{"formula": "trigonal Al1 Ga5 N5 P1", "sg": "P3m1", "xc": "WC", "electronic density of states near the Fermi level (within about 0.4 eV) [states/eV per atom]": 0.058}
{"formula": "10H-carborundum", "sg": "P3m1", "xc": "GFN1-xTB (tight binding)", "theoretical direct band gap [eV]": 2.993, "expt.": "SiC (cubic, F-43m): smallest direct gap = 6.0 eV (300 K)"}
{"formula": "KBiTi2O6", "sg": "Pmm2", "xc": "PW91", "theoretical direct band gap [eV]": 2.878, "expt.": "K0.5Bi0.5TiO3 (alloy, P4mm): optical gap = 3.01 eV (ceramic, direct-gap Tauc plot, UV-visible Tauc plot)"}
{"formula": "monoclinic Hf1 O8 Sn3", "sg": "Pm", "case": "ε_[100] = +0.8%, uniaxial", "xc": "PBE0", "theoretical band gap Eg [eV]": 4.5}
{"formula": "cubic Cu1 Ga1 H6 K2", "sg": "Fm-3m", "case": "pressurized to 3 GPa", "xc": "PBE", "theoretical band gap Eg [eV]": 0.0}
{"formula": "hexagonal ordered W0.125Mo0.875N", "sg": "P-6m2", "xc": "r²SCAN", "remark": "doubtful: the average over energy may be far from the value at the Fermi level itself, and can even change the other way", "electronic density of states near the Fermi level (within about 0.4 eV) [states/eV per atom]": 0.363}
{"formula": "monoclinic Al5 As6 Ga1", "sg": "Cm", "xc": "HSE06@PBE", "theoretical direct band gap [eV]": 2.220}
{"formula": "trigonal Al2 Ga3 N6 Sc1", "sg": "P31m", "case": "(0001)-plane biaxial strain: -0.5%", "xc": "PET-OMat-S (machine-learned potential)", "E_strain [meV atom⁻¹]": 0.689, "⟨σ∥⟩ (tension positive) [GPa]": -1.878}
{"formula": "rhombohedral Bi5 Sb3", "sg": "R3m", "case": "uniaxial [11-20] strain of +1.6%, laterally clamped", "xc": "r²SCAN", "E_strain [meV atom⁻¹]": 1.986, "stress along the uniaxial loading direction (positive for tension) [GPa]": 1.199}
{"formula": "tetragonal SnO2 (tin(IV) oxide)", "sg": "P42/nmc", "case": "constrained to the ZrO2 lattice", "xc": "mBJ", "theoretical band gap Eg [eV]": 2.4, "expt.": "unstrained SnO2 (rutile, P42/mnm): band gap = 3.8 eV (powder, UV-vis-NIR diffuse reflectance)"}
{"formula": "trigonal Cl2 K1 Tl1", "sg": "P-3m1", "xc": "PBE", "theoretical direct band gap [eV]": 3.750}
{"formula": "CrN", "sg": "I4/mmm", "xc": "PW91", "magnetic moment per atom [μB per atom]": 0.0}
{"formula": "hexagonal Al1 In1 N2 Zr4", "sg": "P-6m2", "xc": "PBE", "theoretical band gap Eg [eV]": 0.0}
{"formula": "Pt1 S2 Se2 Sn1", "case": "2D form, +1.5% equibiaxial in-plane strain", "xc": "HSE06@PBE", "theoretical direct band gap [eV]": 1.902}
{"formula": "monoclinic Ge2 Mg1 O6 Zn1", "sg": "Cm", "xc": "HSE06@PBE", "theoretical direct band gap [eV]": 3.859}
{"formula": "orthorhombic N1 S1 Ta2", "sg": "Amm2", "case": "ε_[010] = +1.2%, uniaxial", "xc": "PBEsol", "lattice constant a [Å]": 5.931, "b-axis lattice constant [Å]": 9.269, "c-axis lattice parameter [Å]": 6.041, "density ρ [g/cm³]": 12.24, "average nearest-neighbor distance ⟨dNN⟩ [Å]": 2.161, "min. N–1NN distance [Å]": 1.976}
{"formula": "rhombohedral Bi2 Ge1 Te4", "sg": "R-3m", "xc": "optB88-vdW", "theoretical band gap Eg [eV]": 0.6, "expt.": "band gap = 0.2 eV"}
{"formula": "CrTiCN", "sg": "R3m", "xc": "PBEsol", "magnetic moment per atom [μB per atom]": 0.5}
{"formula": "In5GaP6", "sg": "Pm", "case": "-4.5% uniaxial strain along [010], other dimensions held", "xc": "LDA", "theoretical direct band gap [eV]": 0.588}
{"formula": "rhombohedral Al1 In2 N7 Sc4", "sg": "R3m", "case": "ε_[0001] = +0.75%, uniaxial", "xc": "PET-OMat-S (machine-learned potential)", "cell volume per atom [Å^3/atom]": 12}
{"formula": "tetragonal Al2 Co1 Cu1", "sg": "P4/mmm", "case": "pressurized to 10 GPa", "xc": "EAM (force field)", "cell volume per atom [Å^3/atom]": 12}
{"formula": "trigonal ordered Cd0.5Zn0.5O", "sg": "P3m1", "xc": "HSE06", "theoretical direct band gap [eV]": 1.455}
{"formula": "orthorhombic ordered AuCl0.5Br0.5", "sg": "Amm2", "xc": "PBEsol", "E_f [eV/atom]": 0.1}
{"formula": "rhombohedral ordered Ga0.8Al0.2As", "sg": "R3m", "xc": "GFN1-xTB (tight binding)", "cell volume per atom [Å^3/atom]": 24}
{"formula": "orthorhombic Ag1 Cu1 Sn8", "sg": "C222", "xc": "PBE", "remark": "doubtful: it includes the strain energy of another functional's geometry", "E_f [eV/atom]": 0.0}
{"formula": "trigonal ordered In0.25Ga0.75S", "sg": "P3m1", "xc": "LDA", "cell volume per atom [Å^3/atom]": 21}
{"formula": "trigonal ordered In0.5Sc0.5N", "sg": "P3m1", "xc": "revTPSS", "theoretical direct band gap [eV]": 1.256}
{"formula": "W2SO9", "sg": "Cmmm", "xc": "revTPSS", "electronic density of states near the Fermi level (within about 0.4 eV) [states/eV per atom]": 0.138}
{"formula": "1T-SnSSe", "xc": "HSE06+D3(BJ)", "theoretical direct band gap [eV]": 2.080}
{"formula": "rock-salt YbSe", "sg": "Fm-3m", "case": "+2% biaxial strain in the (001) plane", "xc": "PBEsol", "remark": "doubtful", "average nearest-neighbor distance ⟨dNN⟩ [Å]": 2.886, "min. Yb–1NN distance [Å]": 2.886, "longest center-to-vertex distance in the Yb coordination polyhedron [Å]": 2.955}
{"formula": "Mg3Mn3CoO8", "sg": "C2/m", "xc": "PBE+U", "lattice constant a [Å]": 10.41, "b-axis lattice constant [Å]": 6.077, "c-axis lattice parameter [Å]": 6.150, "conventional-cell β [degrees]": 126.1}
{"formula": "Sn3PtS7Se", "sg": "R3m", "xc": "PET-OMAD-S (machine-learned potential)", "bulk elastic modulus [GPa]": 38}